Y₃InAs₂Br₆ (Fmmm) by WC → calculated energy gap 0.00 eV
ZnCl2 (R-3m) by HSE06@PBE → calculated energy gap 5.60 eV
zinc-blende CdS, (110)-oriented surface, 18.5 Å film by HSE06@PBE → calculated energy gap 2.27 eV [measured: bulk CdS (cubic, F-43m): band gap 2.5 eV (298 K)]
Y₂In₂Ga₃AlN₈ (Pm) by HSE06 → calculated energy gap 1.94 eV
MgTa2O6 (P42/mnm), (001) surface, 9.2 Å film by PBE0@PBE → calculated energy gap 5.32 eV [measured: MgTa2O6 (P42/mnm): optical gap 4.28 eV (at an unstated temperature, from the absorption edge in transmission, on a single crystal)]
ordered ZnS₀.₇₅Se₀.₂₅ (P3m1), (11-20)-oriented surface, 9.5 Å film by HSE06@PBE → calculated energy gap 3.56 eV
Be3ZnSTeSe2 (Cm) by HSE06@PBE → calculated energy gap 2.54 eV
3R-MoSe₂, 2D form, 1 layer by PBE+D3(BJ) → calculated energy gap 1.54 eV [measured: MoSe2 (R3m): optical gap 1.54 eV (nanostructure, 1 layer, photoluminescence)]
CdSnS₂ (R3m), 2D form, 3 layers by PBEsol+D3(BJ) → calculated energy gap 0.60 eV
zinc-blende AlP, (110)-oriented surface, 5.8 Å film by rSCAN → calculated energy gap 0.59 eV [measured: bulk AlP (cubic, F-43m): band gap 2.4 eV (298 K)]
Sc₃In₂GaN₆ (C2/m) by HSE06 → calculated energy gap 3.03 eV
r-BN (R3m), sheet, 4 layers by vdW-DF2 → calculated energy gap 4.20 eV [measured: BN (R3m): optical gap 6.15 eV (film, 1 layer, 4 K, deep-UV reflectance contrast)]
AuCuSn₂ (P-3m1), (10-10)-oriented surface, 11.2 Å film by PBE → calculated energy gap 0.00 eV
ordered Sb₂Se₁.₅Te₁.₅ (C2/m), 2D form, 1 layer by HSE06 → calculated energy gap 0.96 eV [measured: bulk Sb2Se1.5Te1.5 (alloy): optical gap 0.09 eV (optical properties)]
LiAg2Ge, (110) film, about 9 Å thick by PBE → calculated energy gap 0.00 eV
Al5P4As (I-4), (100) surface, 8.7 Å film by PBEsol → calculated energy gap 0.53 eV
ordered PbS₀.₅Se₀.₅ (R-3m), (11-20)-oriented surface, 8.5 Å film by PBEsol → calculated energy gap 1.14 eV [measured: bulk PbS0.5Se0.5 (alloy, Fm-3m): band gap 0.33 eV (300 K)]
B3 AlAs by HSEsol → calculated energy gap 2.08 eV [measured: band gap 2.16 eV (298 K)]
thortveitite-type In2Ge2O7 (C2/m), (110) surface, 5.2 Å film by HSE06@PBE → calculated energy gap 3.41 eV [measured: bulk In2Ge2O7 (C2/m): band gap 4.43 eV]
InPb4Te5 (I4/mmm), (110) surface, 6.4 Å film by PBE → calculated energy gap 0.00 eV
CrPtTe₂ (P-3m1), (11-20)-oriented surface, 8.3 Å film by LDA → calculated energy gap 0.00 eV
Au₆CdZrSeS₅ (P1) by PBE0@PBE → calculated energy gap 1.80 eV
rock-salt BaS (Fm-3m) by PBEsol → calculated energy gap 2.04 eV [measured: band gap 3.81 eV (NaCl type, single crystal, 2 K, indirect, X conduction band to Gamma valence band)]
arsenopyrite FeAsS, (001)-oriented surface, 7.8 Å film by PW91 (remark: doubtful) → calculated energy gap 0.00 eV [measured: bulk FeAsS (P21/c): band gap 0.78 eV]
TaNb (Cmmm), (010) surface, 13.9 Å film by WC → calculated energy gap 0.00 eV
Si3GeO8 (C2) by HSE06 → calculated energy gap 6.56 eV
In₂S₃ (R-3) by HSE06 → calculated energy gap 1.70 eV [measured: In2S3 (β, I41/amd): band gap 2.0 eV (direct)]
Ba4Zr2SnPbO12 (I4/mmm) by revPBE → calculated energy gap 0.83 eV
HfZrO4 (P21/m) by PBEsol → calculated energy gap 4.23 eV
WMo₂S₆ (Cm), 2D form, 1 layer by HSE06@PBE → calculated energy gap 2.41 eV
HfSSe (C2/m), 2D form, 1 layer by PBE+D3(BJ) (remark: doubtful: the k-points may have missed a band edge, or a crossing of bands) → calculated energy gap 0.76 eV
Bi₂Sb₂S₃Te₃ (Cm) by PBE+D3(BJ) (remark: doubtful: the gap is so narrow that the bands may be crossed or inverted) → calculated energy gap 0.09 eV